Simulation summary

When a free-standing 2D crystal of ordered W0.5Mo0.5Se2 (Pmmn) (5L) is calculated with r²SCAN+D3(BJ)-ATM, the VBM depth below vacuum is 5.13 eV.

When the (11-20) surface of 2H-SiC (P63mc) (10.8 Å film, hydrogen-capped) is calculated with HSEsol, the theoretical band gap Eg is 3.64 eV. In experiments on bulk SiC (P63mc), the band gap is 3.33 eV (optical).

We ran HSE06@PBE on a (010) slab of ordered In0.25Al0.75N (Cm) (8.0 Å thick film) and found that its theoretical Eg (direct) is 2.828 eV.

We ran WC on a neutral In-site vacancy in hexagonal InN (36-atom supercell, N-rich conditions) (remark: doubtful: it includes the strain energy of another functional's geometry) and found that its energy of formation is 6.24 eV.

When Sr2TiSnO6 (P4/mmm) is calculated with PBEsol, the mass per unit volume is 5.774 g/cc, the average nearest-neighbour interatomic distance is 2.128 Å, the unit-cell edge length a is 5.617 Å, the unit-cell parameter c is 3.991 Å and the average distance between Sr and its 12 nearest neighbours is 2.813 Å.

We ran TPSS on H4MnO2Cl2 (C2/m) and found that its highest spin magnetic moment among all atomic sites is 4.484 μB.

We ran PBEsol on InGa2AlO6 (indium gallium aluminum oxide) (R3) and found that its average electron effective mass is 0.24 m_0.

We ran HSE06@PBE on CsCaH3 (cesium calcium hydride) (R-3m) (ε_biaxial = -1%, strain plane (111) in the ordered-cell basis) and found that its theoretical largest gap near EF is 4.182 eV and its theoretical energy gap between occupied and unoccupied states is 4.182 eV.

When N substituting for O (3-fold site) in Na2CrO4 (Cmcm) (4.17% N) is calculated with r2SCAN, the unit-cell edge length a is 5.834 Å, the unit-cell edge length b is 9.169 Å, the unit-cell parameter c is 7.115 Å and the average distance from the dopant site to its nearest neighbor is 1.691 Å.

We ran PBEsol on a (010) slab of AgBiO2 (silver bismuth oxide) (C2/m) (5.3 Å thick film) and found that its average nearest-neighbour interatomic distance is 2.058 Å, its film thickness (nucleus to nucleus) is 3.459 Å and its minimum interatomic distance is 2.011 Å.

When a (001) slab of rutile CrO2 (P42/mnm) (7.2 Å thick film) is calculated with WC, the WF is 5.81 eV.

When the (001) surface of monoclinic ZrO2 (P21/c) (10.4 Å film) is calculated with PBEsol, the VBM depth below vacuum is 7.06 eV.

We ran PBE on Sc3In2GaN6 (scandium indium gallium nitride) (P3m1) and found that its formation energy per atom is -0.85 eV/atom.

When PtNi5 intermetallic (C2/m) is calculated with PBEsol, the V/N is 11.3 Å^3/atom.

When a sheet of Sb2Se3 is calculated with r2SCAN, the VBM depth below vacuum is 5.85 eV.

When a neutral Se-on-S antisite defect (site 3 of 4) in Cd3 Hg2 S4 Se1 (Cm) (calculated in a cell of 30 atoms) is calculated with HSE06, the theoretical largest gap near EF is 0.916 eV and the theoretical energy gap between occupied and unoccupied states is 0.916 eV.

When a neutral Pt-site vacancy in half-Heusler MnPtSb (24 atoms per supercell, pure elements as reference) is calculated with PBEsol (remark: doubtful: it includes the strain energy of another functional's geometry), the energy of formation is 2.03 eV.

When luzonite AlGa3As4 (P-43m) is calculated with PBE, the mass per unit volume is 4.696 g/cc, the average nearest-neighbour interatomic distance is 2.484 Å, the unit-cell edge length a is 5.744 Å, the average distance between Al and its 4 nearest neighbours is 2.480 Å and the average distance between Ga and its 4 nearest neighbours is 2.490 Å.

When a (001) slab of monoclinic ZnWO4 (7.5 Å thick film) is calculated with vdW-DF, the electron affinity χ is 4.76 eV.

When a Ge-for-Ga substitution in ordered Ga0.5In1.5O3 (R3) (substitution level 1/4) is calculated with PBE (remark: doubtful: it includes the strain energy of another functional's geometry), the substitution energy is 1.09 eV.

When a free-standing 2D crystal of Bi2 Sb2 Se1 Te5 (Cm) (2L) is calculated with HSE06@PBE (remark: doubtful), the electron affinity χ is 4.37 eV.

We ran WC on a Ta-for-vanadium substitution in C15 ZrV2 (Fd-3m) (25% Ta-doped) (remark: doubtful) and found that its DOS near EF (about ±0.4 eV) is 1.714 states/eV per atom.

When a (10-10) slab of PdTe2 (palladium telluride) (P-3m1) (10.5 Å thick film) is calculated with PBEsol, the γ_surf is 0.53 J/m².

We ran PBEsol on a (010) slab of Li2TiO3 (lithium titanium oxide) (Immm) (3.9 Å thick film) and found that its VBM depth below vacuum is 6.05 eV.

When a neutral O-site vacancy (site 2 of 5) in Mg2CdZn2O5 (magnesium cadmium zinc oxide) (R3m) (30 atoms per supercell, pure elements as reference) is calculated with revTPSS (remark: doubtful: it includes the strain energy of another functional's geometry), the energy of formation is 5.20 eV.

We ran PBEsol on a free-standing 2D crystal of ordered SnTe1.5Se0.5 and found that its DOS near EF (about ±0.4 eV) is 0.370 states/eV per atom.

We ran PET-MAD-S 1.6 (machine-learned potential) on Br3 I3 K2 Li3 Tl1 (Cm) (remark: doubtful: the cell and its end members may not have kept one structure) and found that its excess enthalpy over a mechanical mixture of R3m TlLiIBr and R3m KLiIBr is 0.514 meV/atom.

When the (11-20) surface of MgRuN2 (R3m) (4.9 Å film) is calculated with PBE, the average nearest-neighbour interatomic distance is 1.897 Å, the film thickness (nucleus to nucleus) is 3.617 Å and the minimum interatomic distance is 1.777 Å.

When a free-standing 2D crystal of H1 Si4 is calculated with PBEsol, the unit-cell edge length a is 3.841 Å and the thickness t measured between outermost atomic centres is 13.16 Å.

When NaBiTe2 (R3m) is calculated with PBEsol, the theoretical Eg (direct) is 1.154 eV.

We ran PBEsol on an O-for-N substitution (site 1 of 2) in Sc2InN3 (scandium indium nitride) (Immm) (substitution level 1/15) and found that its unit-cell edge length a is 3.213 Å, its unit-cell edge length b is 4.530 Å, its unit-cell parameter c is 9.614 Å, its doped-site bond distance d_avg, averaged over the 6 nearest neighbours is 2.322 Å and its relative change in volume per atom is -0.034 %.

We ran WC on a (110) slab of Mg2Si (magnesium silicide) (Fm-3m) (9.0 Å thick film) and found that its VBM depth below vacuum is 3.83 eV.